When AgCa2Pd3 (space group R-3m, rhombohedral) is calculated with DFT (LDA), the formation energy is -0.6 eV per atom.
We ran r2SCAN+SOC on CNbRuTa (space group P-6m2, hexagonal) and found that its formation energy is -0.5 eV per atom.
When magnesium metaphosphate (MgP2O6) (space group C2/m, monoclinic) is calculated with RPA@r2SCAN, the formation energy is -2.3 eV per atom.
When BRh3Zr (space group Pm-3m, cubic) is calculated with optB88-vdW, the formation energy is -0.7 eV per atom.
When HfTiMoPt (space group I4/mmm) is calculated with rev-vdW-DF2, the formation energy is -0.6 eV per atom.
We ran DFT-PBEsol on PtNiGe (space group P4/nmm) and found that its formation energy is -0.4 eV per atom.
As measured, MgNb2O6 (Pbcn) has a formation enthalpy of -2576 kJ/mol (powder, DSC heat of reaction of MgO with Nb2O5). We ran DFT-PBEsol on columbite magnesium metaniobate and found that its formation energy is -2.8 eV per atom.
We ran r2SCAN+rVV10 on WRe3S6Te2 (space group P3m1) and found that its formation energy is -0.3 eV per atom.
When AgCuMgSe4Si (space group I-4, tetragonal) is calculated with hybrid DFT (HSE06), the formation energy is -0.7 eV per atom.
When Sc2NbGaC (space group P4/mmm) is calculated with BEEF-vdW, the formation energy is -0.5 eV per atom.
When Bi4La4NiPt3 (space group P-43m, cubic) is calculated with MACE-MPA-0 (machine-learned potential), the formation energy is -1.0 eV per atom.
We ran hybrid DFT (HSE06) on Ag2Ba4CCo2N (space group I4/mmm, tetragonal) and found that its formation energy is 0.0 eV per atom.